We ran DFT-r2SCAN on YLi2Sn2 in P4/nmm (remark: doubtful: it relaxed to a cell whose proportions differ from the given one's by over 8%; without LO-TO splitting) and found that its ω_max(Γ) is 514 cm⁻¹. When MgHCl in P63/mmc (+0.75% biaxial strain in the (11-20) plane) is calculated with PET-OMat-S (machine-learned potential), the strain energy per atom is 0.319 meV/atom and the direction-averaged in-plane stress σip (positive for tension) is 0.352 GPa. When Ti2I5Br in Cm is calculated with DFT-r2SCAN, the highest spin magnetic moment among all atomic sites is 0.952 Bohr magnetons. When CaNi2Pd2Al6 in Amm2 (lattice fixed to that of CaNi2Pd2Ga6) is calculated with DFT-PBEsol, the electronic DOS in a window of about ±0.4 eV centered on the Fermi energy is 0.393 states/eV per atom. We ran SevenNet-0 (machine-learned potential) on CuAuSn6 in R-3 and found that its lowest optical phonon frequency at Γ (imaginary shown as negative) is 39.33 cm⁻¹. When unstrained RuAl (Pm-3m) is measured, the band gap is 0 eV (metallic, no gap). We ran OFR2 on B2 RuAl in Pm-3m (+3% shear strain between [001] and [110]) and found that its theoretical VBM–CBM gap is 0.00 eV. We ran DFT (LDA) on Ti4Ru in R-3m (remark: doubtful: it includes the strain energy of another functional's geometry) and found that its E_f is -0.33 eV/atom. When V2Mo5 in C2/m is calculated with r2SCAN+rVV10, the theoretical VBM–CBM gap is 0.00 eV. We ran MS-B86bl on PbBi2S4 in Cmcm and found that its strong-absorption onset (α = 10 μm⁻¹) is 1.747 eV, its reflectance at 589 nm is 47.92 %, its refractive index at 589 nm is 5.183, its refractive index at 193 nm is 0.892 and its k (193 nm) is 1.720. We ran DFT-PBEsol on FeIrN4 in P21212 and found that its electronic DOS in a window of about ±0.4 eV centered on the Fermi energy is 0.460 states/eV per atom. When Hg2BeSeTe2 in P3m1 is calculated with DFT-r2SCAN, the E_f is -0.19 eV/atom. When In2SnSe3 in P21/m is calculated with rev-vdW-DF2, the volume per atom is 26.6 Å³/atom. When NdCN2F in Cmcm is calculated with SevenNet-0 (machine-learned potential), the volume per atom is 13.0 Å³/atom. We ran RPA@PBEsol on Fe3Zn in I4/mmm (remark: doubtful: it includes the strain energy of another functional's geometry) and found that its ΔE relative to Fm-3m is -1.23 meV/atom. We ran r2SCAN+D4 on C4H6N2Se3 in P21/c and found that its theoretical VBM–CBM gap is 2.55 eV. We ran HSE06+D3(BJ) on C11H15CuCl2N2O2 in P1 (external pressure of 1 GPa) and found that its theoretical minimum direct band gap is 1.527 eV and its harmonic mean of the directional hole effective masses is 3.427 m_e. As measured, CdTe (F-43m) has a volume of 34.01 Å³/atom (diffraction). We ran PET-OMat-S+D3(BJ) (machine-learned potential) on wurtzite cadmium telluride and found that its volume per atom is 34.7 Å³/atom. When TiMn2 in Fd-3m (noncollinear tetrahedral spin configuration) is calculated with DFT-PBEsol, the unit-cell parameter a is 6.632 Å, the crystallographic density Dx is 7.184 g/cm^3 and the mean distance to the closest neighbouring atom is 2.480 Å. When IrNiPd4 in Amm2 (-0.75% biaxial strain in the (001) plane) is calculated with MACE-MPA-0 (machine-learned potential), the volume per atom is 14.4 Å³/atom. When AgCd2AlSe4 in P1 (P1 order with 54% unlike pairs) is calculated with DFT-PBEsol, the energy relative to the Cm ordering is 11.04 meV/atom. We ran SevenNet-0 (machine-learned potential) on Rb2ScSbSe4 in P2/m (remark: without LO-TO splitting) and found that its ω_max(Γ) is 186 cm⁻¹. We ran PET-OMat-S (machine-learned potential) on BaNi2O3 in Cmmm (remark: doubtful: it relaxed to a cell whose proportions differ from the given one's by over 8%; without LO-TO splitting) and found that its ω_max(Γ) is 572 cm⁻¹. We ran DFT-r2SCAN on CoPd5 in Cmmm and found that its net magnetization is 0.65 Bohr magnetons per atom. When C48H20I4 in P-1 is calculated with PET-MAD-S 1.6+D3(BJ) (machine-learned potential), the E_f is 0.03 eV/atom.